Crystal, Space group, System, Functional, Remark, Result, measured
CSi3, P-4m2, -, DFT (r2SCAN), -, DOS near E_F (about ±0.4 eV) 0.106 states/eV per atom, -
WMoAl10, P312, "Pb replacing Al (site 1 of 5), 10% Pb substitution", DFT (LDA), -, DOS near E_F (about ±0.4 eV) 0.267 states/eV per atom, -
Ca2AsP5, Cm, -, TPSS, -, DOS near E_F (about ±0.4 eV) 0.055 states/eV per atom, -
WMoN2, P3m1, -, WC, -, DOS near E_F (about ±0.4 eV) 0.656 states/eV per atom, -
SrCa4, I4/m, -, DFT (PBEsol), "doubtful: the average over energy may be far from the value at the Fermi level itself, and can even change the other way", DOS near E_F (about ±0.4 eV) 1.203 states/eV per atom, -
Ni2Al5, P63/mmc, -, DFT (r2SCAN), -, DOS near E_F (about ±0.4 eV) 0.329 states/eV per atom, -
TaMoS4, -, "P replacing S (next to 1 Mo and 2 Ta) in a sheet, 12.5% P substitution", DFT (r2SCAN), -, DOS near E_F (about ±0.4 eV) 0.503 states/eV per atom, -
kagome iron monogermanide, -, -, SCAN, -, DOS near E_F (about ±0.4 eV) 0.572 states/eV per atom; spin polarization around the Fermi energy -1.83 %; largest atomic spin magnetic moment 2.201 μ_B, "ordered moment 1.7 μB (for Fe, roughly)"
HfTiSi2, Pmn2_1, "Zr replacing Ti, 25% Zr substitution", vdW-DF2, -, DOS near E_F (about ±0.4 eV) 0.338 states/eV per atom, -
shandite Ni3Sn2S2, -, "Sb replacing Sn (8-fold site), sublattice concentration 1/8", DFT (PBEsol), doubtful, DOS near E_F (about ±0.4 eV) 0.451 states/eV per atom, -
InGaSb2, R3m, "Te replacing Sb (next to 4 In), 25% Te substitution", DFT (PBEsol), doubtful, DOS near E_F (about ±0.4 eV) 0.349 states/eV per atom, -
Cu, Fm-3m, "neutral N interstitial, 27-atom cell", PBE+D4, -, DOS near E_F (about ±0.4 eV) 0.306 states/eV per atom, -
NbWS2Se2, P3m1, -, DFT (PBEsol), -, DOS near E_F (about ±0.4 eV) 0.385 states/eV per atom, -
Zn5In, R32, "Al replacing Zn (9-fold site), sublattice concentration 1/20", DFT (PBE), doubtful, DOS near E_F (about ±0.4 eV) 0.266 states/eV per atom, -
nickel trialuminide (NiAl3), Cmmm, "Pd replacing Ni, 25% Pd substitution", r2SCAN+rVV10, -, DOS near E_F (about ±0.4 eV) 0.373 states/eV per atom, -
SnPtSe4, P-3m1, "neutral Pt interstitial, 24-atom host supercell", optB88-vdW, -, DOS near E_F (about ±0.4 eV) 0.229 states/eV per atom, -
TiHf2NbC4, P-1, "Cl replacing C (next to 3 Hf, 1 Nb and 2 Ti), sublattice concentration 1/16", DFT (r2SCAN), -, DOS near E_F (about ±0.4 eV) 0.251 states/eV per atom, -
TiMoS2Se2, P3m1, "neutral F interstitial, 24-atom host supercell", rev-vdW-DF2, -, DOS near E_F (about ±0.4 eV) 0.229 states/eV per atom, -
In2GaTe2Se, P3m1, "Al substituting for Ga, 1 in 4", DFT (PBEsol), -, DOS near E_F (about ±0.4 eV) 0.395 states/eV per atom, -
Bi3Se4, R-3m, "S replacing Se (6-fold site), 25% S substitution", PBE+D3(BJ), doubtful, DOS near E_F (about ±0.4 eV) 0.332 states/eV per atom, -
pyrite-type platinum diantimonide, Pa-3, "(111) face, t_film = 7.5 Å", DFT (PBEsol), doubtful: the cell's symmetry or starting geometry may have kept it from a lower structure, DOS near E_F (about ±0.4 eV) 0.661 states/eV per atom, -
titanium monoaluminide (TiAl), P-6m2, "neutral Al monovacancy, 36-atom host supercell", DFT (PBEsol), -, DOS near E_F (about ±0.4 eV) 1.099 states/eV per atom, -
ZrTiSi2, Pmn2_1, "neutral Si monovacancy (next to 2 Si, 3 Ti and 4 Zr), 32-atom host supercell", DFT (r2SCAN), -, DOS near E_F (about ±0.4 eV) 0.481 states/eV per atom, -
Si4C3Ge, Pm, "B substituting for Si (next to 4 C), 1 in 16", DFT (r2SCAN), -, DOS near E_F (about ±0.4 eV) 0.062 states/eV per atom, -